Computed values

Within DFT (PBEsol), Zr<sub>2</sub>Ag<sub>3</sub> in No. 129 is found to have a calculated band-gap energy of 0.00 eV.
Ga<sub>4</sub>S<sub>4</sub>TeSe in No. 44 was studied in vdW-DF-cx, where its calculated band-gap energy equals 2.07 eV.
Within hybrid DFT (HSE06), Hg<sub>3</sub>SeTe<sub>2</sub> in No. 44 is found to have a calculated band-gap energy of 0.00 eV.
Within evGW0@PBEsol, SrLa2O2F4 in I4/mmm is found to have a calculated band-gap energy of 5.55 eV.
hafnon (HfSiO<sub>4</sub>) (-3% uniaxial strain along [110]) was studied in DFT (r2SCAN), where its calculated band-gap energy equals 5.94 eV. In the lab, unstrained HfSiO4 (amorphous) shows a band gap of 6.0 eV.
cubic GeTe in No. 225 was studied in hybrid DFT (HSE06), where its calculated band-gap energy equals 0.72 eV. Measurements on GeTe (amorphous) find an optical gap of 0.5 eV (300 K, photon energy where absorption coefficient is 100 cm-1, optical absorption).
Y2GeO5 in Cmc21 was studied in optB88-vdW, where its calculated band-gap energy equals 2.36 eV.
Mo2N in P-31m (on the lattice of Nb2N) was studied in rMS-RPBEl, where its calculated band-gap energy equals 0.00 eV. Measurements on unstrained Mo2N (phase not stated) find a band gap of 0 eV (a metal, no gap).
Within DFT (r2SCAN), MgZnInSn in No. 156 is found to have a calculated band-gap energy of 0.00 eV.
LaY3Pd4O10 in Pm (+2.4% biaxial strain in the (001) plane) was studied in hybrid DFT (HSE06), where its calculated band-gap energy equals 2.72 eV.
Cs2NaInI4 in P2/m (+2% biaxial strain in the (001) plane) was studied in DFT (PBEsol), where its calculated band-gap energy equals 2.51 eV.
Within evGW@r²SCAN, RbCsSc2Se4 in P-6m2 (on the lattice of RbCsSc2S4) is found to have a calculated band-gap energy of 2.98 eV.
SrAg<sub>4</sub>In in No. 216 (on the lattice of SrPt4In) was studied in hybrid DFT (HSE06), where its calculated band-gap energy equals 0.00 eV.
NbSi in No. 63 was studied in hybrid DFT (HSE06), where its calculated band-gap energy equals 0.00 eV.
Within GW (G0W0@r²SCAN), KCd2InSe2S2 in Fmm2 is found to have a calculated band-gap energy of 2.13 eV.
Na<sub>6</sub>H<sub>4</sub>IBr in No. 12 was studied in DD-r²SCANH, where its calculated band-gap energy equals 5.23 eV.
BaMnSO in P21/m (on the lattice of BaCoSO) was studied in hybrid DFT (HSE06), where its calculated band-gap energy equals 3.05 eV.
Within DFT-LDA, Rh2O3(II)-type Ga<sub>2</sub>O<sub>3</sub> (+2% uniaxial strain along [001]) is found to have a calculated band-gap energy of 2.48 eV. Experiment gives unstrained Ga2O3 (C2/m) a band gap of 4.9 eV (direct).
r-BN in No. 160 (-0.75% biaxial strain in the (0001) plane) was studied in hybrid DFT (HSE06), where its calculated band-gap energy equals 5.43 eV. When unstrained BN (3-layer polytype, R3m) is measured, the optical gap is 5.95 eV (8 K, micro-photoluminescence).
InLiSn in No. 216 was studied in hybrid DFT (HSE06), where its calculated band-gap energy equals 0.00 eV.
Li<sub>2</sub>MgZnH<sub>6</sub> in No. 146 was studied in r²SCAN+D4, where its calculated band-gap energy equals 2.82 eV.
LiFeF<sub>6</sub> in No. 148 (on the lattice of LiOsF6) was studied in hybrid DFT (HSE06), where its calculated band-gap energy equals 3.75 eV.
Within B1WC, ZrMo2O8 in C2/c (-1.6% uniaxial strain along [010]) is found to have a calculated band-gap energy of 4.29 eV.
Within hybrid DFT (HSE06), IrAs2 in P21/c (on the lattice of CoAs2) is found to have a calculated band-gap energy of 1.58 eV. As measured, unstrained IrAs2 (P21/c) has an optical gap of 1.0 eV (298 K, approximate).
Mg<sub>5</sub>ZnTe<sub>6</sub> in No. 157 was studied in r²SCANh, where its calculated band-gap energy equals 3.37 eV.
Ru<sub>2</sub>GaAl in No. 123 was studied in vdW-DF-cx, where its calculated band-gap energy equals 0.00 eV.
Within r²SCAN+SOC, LaAuSb2 in P4/nmm is found to have a calculated band-gap energy of 0.00 eV. As measured, it has a band gap of 0 eV (a metal, no gap).
Within hybrid DFT (HSE06), PtAu in No. 166 is found to have a calculated band-gap energy of 0.00 eV. In experiments on Au0.5Pt0.5 (alloy), the band gap is 0 eV (metallic, no gap).
Within hybrid DFT (HSE06), LaInF<sub>6</sub> in No. 225 (-1% biaxial strain in the (001) plane) is found to have a calculated band-gap energy of 8.17 eV.
RbAgMg2Sb2 in P4mm was studied in HISS, where its calculated band-gap energy equals 0.00 eV.
Ti<sub>4</sub>RhPd in No. 123 (-3% biaxial strain in the (001) plane, other dimensions held) was studied in hybrid DFT (HSE06), where its calculated band-gap energy equals 0.00 eV.
Within HSEsol, In<sub>2</sub>Ge in No. 12 is found to have a calculated band-gap energy of 0.00 eV.